Simulation summary

According to r2SCAN meta-GGA, AlMgPd2 (space group Fm-3m, cubic) has an electron-phonon coupling constant λ of 0.320 and an electrons' mean free path at 300 K of 18.14 nm.

According to DFT (PBEsol), C2NbTi (space group Pmmn, orthorhombic) (on the lattice of ZrTiC2) has an electron-phonon coupling constant λ of 0.687 and an electrons' mean free path at 300 K of 4.003 nm.

According to r2SCAN meta-GGA, IrLaYZn (space group F-43m, cubic) has an electron-phonon coupling constant λ of 0.498 and an electrons' mean free path at 300 K of 5.252 nm.

According to r2SCAN meta-GGA, Pd2PtZn (space group Pmmm, orthorhombic) (on the lattice of PtPd2Al) has an electron-phonon coupling constant λ of 0.485 and an electrons' mean free path at 300 K of 6.683 nm.

According to DFT (PBEsol), B2CoNi (space group Amm2, orthorhombic) (at 8 GPa) has an electron-phonon coupling constant λ of 0.338 and an electrons' mean free path at 300 K of 6.469 nm.

At the DFT (PBEsol) level, C15 Laves phase BaPt2 shows an electron-phonon coupling constant λ of 0.349 and an electrons' mean free path at 300 K of 8.208 nm.

At the r2SCAN meta-GGA level, AlMo2Ti (space group F-43m, cubic) shows an electron-phonon coupling constant λ of 0.761 and an electrons' mean free path at 300 K of 1.876 nm.

At the r2SCAN meta-GGA level, ZrAgInAl (space group Pmmm) shows an electron-phonon coupling constant λ of 0.219 and an electrons' mean free path at 300 K of 14.00 nm.

At the r2SCAN meta-GGA level, Si2TaTi3 (space group Cmmm, orthorhombic) shows an electron-phonon coupling constant λ of 0.475 and an electrons' mean free path at 300 K of 3.068 nm.

According to r2SCAN meta-GGA, TiPdAu2 (space group Pmmn) has an electron-phonon coupling constant λ of 0.248 and an electrons' mean free path at 300 K of 7.528 nm.

At the DFT (PBEsol) level, GeSb (space group Fm-3m, cubic) (on the lattice of AuSb) shows an electron-phonon coupling constant λ of 0.772 and an electrons' mean free path at 300 K of 9.029 nm.

At the r2SCAN meta-GGA level, ZrRuPtZn (space group Pmmm) shows an electron-phonon coupling constant λ of 0.103 and an electrons' mean free path at 300 K of 30.84 nm.

According to r2SCAN meta-GGA, Ag (space group Fm-3m, cubic) has an electron-phonon coupling constant λ of 0.142 and an electrons' mean free path at 300 K of 49.33 nm. Experimentally, it has an electron–phonon coupling constant of 0.13 (recommended thermodynamic lambda).

At the r2SCAN meta-GGA level, Al2Mg6N (space group Fm-3m, cubic) shows an electron-phonon coupling constant λ of 0.357 and an electrons' mean free path at 300 K of 10.80 nm.

According to r2SCAN meta-GGA, CaLaRh2 (space group Fm-3m, cubic) has an electron-phonon coupling constant λ of 0.264 and an electrons' mean free path at 300 K of 10.39 nm.

At the r2SCAN meta-GGA level, Ta2TiW3 (space group Cmmm, orthorhombic) shows an electron-phonon coupling constant λ of 0.729 and an electrons' mean free path at 300 K of 5.357 nm.

According to r2SCAN meta-GGA, GeHf (space group Cmcm, orthorhombic) has an electron-phonon coupling constant λ of 0.330 and an electrons' mean free path at 300 K of 8.387 nm.

According to r2SCAN meta-GGA, orthorhombic NiGe (space group Pnma) (-1.5% uniaxial strain along [010]) has an electron-phonon coupling constant λ of 0.236 and an electrons' mean free path at 300 K of 12.17 nm.

At the r2SCAN meta-GGA level, MoP4Ta2W (space group Amm2, orthorhombic) shows an electron-phonon coupling constant λ of 0.227 and an electrons' mean free path at 300 K of 10.45 nm.

At the DFT (PBEsol) level, TiPtPd2 (space group Cmcm) (on the lattice of TiPtNi2) shows an electron-phonon coupling constant λ of 0.124 and an electrons' mean free path at 300 K of 59.05 nm.

At the r2SCAN meta-GGA level, orthorhombic PW (+2% uniaxial strain along [100], other dimensions held) shows an electron-phonon coupling constant λ of 0.512 and an electrons' mean free path at 300 K of 4.295 nm. Measurements on unstrained PW (Pnma) find an electron–phonon coupling constant of 0.453 (single crystal, by McMillan's formula, McMillan formula).

At the DFT (PBEsol) level, AsTi (space group P63/mmc, hexagonal) (+1.5% uniaxial strain along [11-20]) shows an electron-phonon coupling constant λ of 0.170 and an electrons' mean free path at 300 K of 7.642 nm.

According to r2SCAN meta-GGA, CHf2N (space group Pnnm, orthorhombic) has an electron-phonon coupling constant λ of 0.558 and an electrons' mean free path at 300 K of 5.007 nm.

At the DFT (PBEsol) level, Ta3CN2 (space group Ima2) shows an electron-phonon coupling constant λ of 0.298 and an electrons' mean free path at 300 K of 9.436 nm.

At the r2SCAN meta-GGA level, NiSiTi (space group C2/m, monoclinic) shows an electron-phonon coupling constant λ of 0.429 and an electrons' mean free path at 300 K of 3.489 nm.

At the r2SCAN meta-GGA level, C3Ti4 (space group C2/m, monoclinic) shows an electron-phonon coupling constant λ of 0.339 and an electrons' mean free path at 300 K of 6.907 nm.

According to DFT (PBEsol), CuLa2Si3 (space group P-6m2, hexagonal) (on the lattice of La2AgSi3) (remark: doubtful) has an electron-phonon coupling constant λ of 0.481.

At the DFT (PBEsol) level, AgIrSc2 (space group Fm-3m, cubic) shows an electron-phonon coupling constant λ of 0.249 and an electrons' mean free path at 300 K of 10.37 nm.

According to DFT (PBEsol), Ti3HfC2N2 (space group Cmmm) (on the lattice of Ti3NbC2N2) has an electron-phonon coupling constant λ of 0.479 and an electrons' mean free path at 300 K of 7.030 nm.

At the r2SCAN meta-GGA level, MgTiPtCu (space group F-43m) shows an electron-phonon coupling constant λ of 0.523 and an electrons' mean free path at 300 K of 2.921 nm.

According to DFT (PBEsol), AlMo2W (space group Fm-3m, cubic) (remark: doubtful: two programs disagree under PBEsol) has an electron-phonon coupling constant λ of 0.560.

According to DFT (PBEsol), BaP2Pt (space group P2/m, monoclinic) (remark: doubtful) has an electron-phonon coupling constant λ of 0.162 and an electrons' mean free path at 300 K of 17.80 nm.